2H-TaS$_{2}$ (-1.2% uniaxial strain along [1-100]) was studied in r²SCAN+D3(BJ), where its V/N equals 19.1 Å³/atom. In experiments on unstrained TaS2 (P63/mmc), the volume is 19.18 Å³/atom (diffraction). HfTaMo$_{2}$Ge$_{2}$ in No. 99 was studied in r2SCAN, where its V/N equals 16.7 Å³/atom.